EuCuAs (P63/mmc): theory against experiment

Lattice constant c. Measurements give 8.286 Å (hexagonal BeZrSi-type, single crystal, single-crystal X-ray diffraction). Calculations give 7.94 Å with DFT (LDA).

Lattice constant a. In the lab it is 4.254 Å, 4.233 Å (hexagonal Ni2In-type, 20 K, powder neutron diffraction), 4.253 Å (powder XRD) and 4.26 Å (hexagonal BeZrSi-type, single crystal, single-crystal X-ray diffraction). Calculations give 4.105 Å with DFT (LDA).

Band gap. Experiment gives 0 eV (hexagonal BeZrSi-type, metallic, no gap). Calculations give 0.00 eV with DFT-HSE06, 0.00 eV with r2SCAN+rVV10 and 0.00 eV with DFT-r2SCAN.

Net moment. Measurements give 2.353 μB (saturation moment per atom, hexagonal BeZrSi-type, single crystal, in a saturating field, 2 K, magnetometry), 2.347 μB (saturation moment per atom, hexagonal BeZrSi-type, single crystal, in a saturating field, 2 K, magnetometry) and 2.333 μB (saturation moment per atom, hexagonal Ni2In-type, single crystal, in a saturating field, 2 K, vibrating sample magnetometry). Calculations give 2.333 μB/atom with DFT-r2SCAN and 2.333 μB/atom with r2SCAN+rVV10.